crystal; space group; functional; volume per atom [Å³/atom]; expt.
orthorhombic LiV₂O₅; Pmn2₁; PBE+U; 12.8; LiV2O5 (Cmcm): volume = 12.53 Å³/atom (diffraction)